DFT results

Q: What does DFT-HSE06 give for In2NaRbTe4 [R-3m]?
A: The calculated smallest valence-to-conduction band separation at the same k-point is 1.10 eV.

Task: estimate the DFT-HSE06 result for Cs3As2Cl9 [R3m].
Answer: calculated smallest valence-to-conduction band separation at the same k-point 4.09 eV

Task: estimate the HSEsol result for TiLi2K2S4 [Ibam].
Answer: calculated smallest valence-to-conduction band separation at the same k-point 3.42 eV, ρ 2.20 g/cm^3 and ΔE vs. competing phases -7 meV atom⁻¹

Task: estimate the DFT-HSE06 result for ordered Ga2Se0.5S2.5 [P1].
Answer: calculated smallest valence-to-conduction band separation at the same k-point 2.87 eV

Task: estimate the DFT-PBE result for MgH2P2O5 [I4_1].
Answer: calculated smallest valence-to-conduction band separation at the same k-point 6.32 eV

Q: What does DFT-HSE06 give for K3As2Br9 [P-3m1]?
A: The calculated smallest valence-to-conduction band separation at the same k-point is 2.41 eV.

Q: What does r2SCAN+D4 give for SiHIF2 [P-1]?
A: The calculated smallest valence-to-conduction band separation at the same k-point is 5.22 eV.

Task: estimate the DFT-HSE06 result for B-type dysprosium oxide (remark: 4f levels left out).
Answer: calculated smallest valence-to-conduction band separation at the same k-point 5.83 eV
In the lab, Dy2O3 (Ia-3) shows a band gap of 4.9 eV.

Task: estimate the DFT-HSE06 result for Sc2ZnS4 thiospinel.
Answer: calculated smallest valence-to-conduction band separation at the same k-point 1.57 eV
Experimentally, it has a band gap of 2.1 eV (spinel).

Task: estimate the DFT-HSE06 result for AgLiF4 [I4/mcm].
Answer: calculated smallest valence-to-conduction band separation at the same k-point 3.18 eV

Task: estimate the DFT-HSE06 result for NaN3 [R-3m].
Answer: calculated smallest valence-to-conduction band separation at the same k-point 5.81 eV

Task: estimate the DFT-HSE06 result for ErLiS2 [P6_3mc] (remark: 4f levels left out).
Answer: calculated smallest valence-to-conduction band separation at the same k-point 3.68 eV

Task: estimate the rev-vdW-DF2 result for PdCl2 [C2/m].
Answer: calculated smallest valence-to-conduction band separation at the same k-point 1.08 eV

Q: What does r2SCAN+U give for RhNiBa2O6 [R-3m]?
A: The calculated smallest valence-to-conduction band separation at the same k-point is 0.28 eV.

Q: What does DFT-HSE06 give for LiMnGeF7 [Pnn2]?
A: The calculated smallest valence-to-conduction band separation at the same k-point is 4.98 eV.

Task: estimate the DFT-PBE result for FeLiSiO4 [Pc].
Answer: calculated smallest valence-to-conduction band separation at the same k-point 1.54 eV

Task: estimate the r2SCANh result for VOF (vanadium(III) oxyfluoride) [Pmn2_1].
Answer: calculated smallest valence-to-conduction band separation at the same k-point 1.67 eV and ρ 4.38 g/cm^3
As measured, VOF (rutile, P42/mnm) has a density of 4.46 g/cm³ (directly observed density).

Q: What does DFT-HSE06 give for LiBeN [P21/c]?
A: The calculated smallest valence-to-conduction band separation at the same k-point is 3.22 eV.

Q: What does DFT-HSE06 give for Co(IO3)3 [R-3]?
A: The calculated smallest valence-to-conduction band separation at the same k-point is 2.72 eV and the calculated fundamental gap including spin–orbit effects is 2.60 eV.

Task: estimate the DFT-r2SCAN result for CsAsO3 [Cmc2_1].
Answer: calculated smallest valence-to-conduction band separation at the same k-point 4.20 eV

Q: What does DFT-HSE06 give for Lu2NaHF6 [C2/m]?
A: The calculated smallest valence-to-conduction band separation at the same k-point is 6.63 eV, the ρ is 6.33 g/cm^3 and the ΔE vs. competing phases is 35 meV atom⁻¹.

Task: estimate the DFT-HSE06 result for HfMgK2Se4 [P2/c].
Answer: calculated smallest valence-to-conduction band separation at the same k-point 2.50 eV

Q: What does DFT-HSE06 give for K2MgSiS4 [P21]?
A: The calculated smallest valence-to-conduction band separation at the same k-point is 4.73 eV.

Q: What does DFT-HSE06 give for SnK2Se3 [P-1]?
A: The calculated smallest valence-to-conduction band separation at the same k-point is 2.68 eV, the ρ is 3.44 g/cm^3 and the ΔE vs. competing phases is 7 meV atom⁻¹.
In experiments on it, the density is 3.53 g/cm³ (triclinic, single crystal, calculated from X-ray cell).

Q: What does DFT-HSE06 give for AuAgS [Pnma]?
A: The calculated smallest valence-to-conduction band separation at the same k-point is 1.74 eV.

Q: What does DFT-HSE06 give for BeSbO2F [P2_1]?
A: The calculated smallest valence-to-conduction band separation at the same k-point is 5.19 eV.

Task: estimate the HSEsol result for ordered Cd0.5Zn0.5Te [P-4m2].
Answer: calculated smallest valence-to-conduction band separation at the same k-point 1.75 eV, ρ 5.82 g/cm^3 and ΔE vs. competing phases 10 meV atom⁻¹

Q: What does DFT-HSE06 give for Cd2CaP2 [P-3m1]?
A: The calculated smallest valence-to-conduction band separation at the same k-point is 1.60 eV.
In the lab, it shows a band gap of 1.58 eV (powder, photoluminescence).

Task: estimate the DFT-PBE result for MgCrO2 [P2/c].
Answer: calculated smallest valence-to-conduction band separation at the same k-point 1.60 eV

Task: estimate the r2SCAN+rVV10 result for BaSrHf2Te6 [P21/m].
Answer: calculated smallest valence-to-conduction band separation at the same k-point 0.15 eV

Q: What does DFT-r2SCAN give for Ho3NdS6 [P2_1/m] (remark: 4f levels left out)?
A: The calculated smallest valence-to-conduction band separation at the same k-point is 1.33 eV.

Task: estimate the DFT-PBE result for Tl2MoO4 (thallium molybdate) [P-3m1].
Answer: calculated smallest valence-to-conduction band separation at the same k-point 3.48 eV